Calculated properties

formula	space group	system	measured	functional	remark	result
In<sub>3</sub>GaSb<sub>4</sub>	Pmm2, #25	-	-	MACE-MPA-0 (machine-learned potential)	-	energy of formation -0.13 eV per atom
alpha-GaN	-	-	highest zone-centre phonon = 692 cm⁻¹ (300 K, inelastic x-ray scattering)	PET-OMat-S+D3(BJ) (machine-learned potential)	without LO-TO splitting	top optical phonon 684 cm⁻¹
LiYMnO4	Pnma	-	-	PBE+U	-	computed gap between filled and empty bands at the mesh's k-points, which can be wider than the band gap (0 if under 0.1 eV) 0.84 eV
SiO2	P6222	-	SiO2 (P42/mnm): optical gap = 8.75 eV (single crystal, 290 K, optical absorption threshold)	HSE06+D3(BJ)-ATM	-	computed smallest direct gap 7.693 eV
spinel Mg<sub>2</sub>GeO<sub>4</sub>	-	(110) biaxial strain, ε = -1%	Mg2GeO4 (spinel, Fd-3m): optical gap = 5.1 eV (film, spectroscopic ellipsometry)	DFT-PBEsol	-	computed band gap 3.27 eV
Ta<sub>5</sub>NbN<sub>6</sub>	P-6, #174	uniaxially strained by -1.2% along [11-20]	-	DFT-PBEsol	-	computed band gap 0.00 eV
VPtSe₄	No. 12	(100) biaxial strain, ε = +2.4%	-	PBE+D3(BJ)	-	lattice constant a 12.23 Å; lattice constant b 3.641 Å; lattice constant c 6.448 Å; density 7.611 g/cm³; mean distance to the nearest neighbour 2.525 Å; shortest distance from Pt to its first shell of neighbours 2.528 Å
HfZrSe<sub>4</sub>	-	2D sheet, in-plane ε<sub>xx</sub> = ε<sub>yy</sub> = +1%	-	DFT-PBEsol	-	mean distance to the nearest neighbour 2.665 Å; height between the outermost atoms 3.121 Å; shortest distance from Se to its first shell of neighbours 2.659 Å; longest distance from Se to its first shell of neighbours 2.685 Å